Simulation summary

Mg2GeSiO6 [Cc, monoclinic], sheared by +4.5% between the [100] and [010] axes by r2SCAN meta-GGA => me* 0.46 m_e
ordered BeI1.25Br0.75 [P1, triclinic], at 1 GPa by r2SCAN+rVV10 (remark: doubtful) => me* 0.48 m_e
wurtzite indium monoarsenide [P63mc, hexagonal] by SCAN => cell volume per atom 28 Å³ per atom; vs observed: InAs (F-43m): volume = 27.79 Å³/atom (diffraction)
Ta3WS8 [Cmmm, orthorhombic] by rSCAN (remark: doubtful: it includes the strain energy of another functional's geometry) => formation energy -0.9 eV atom⁻¹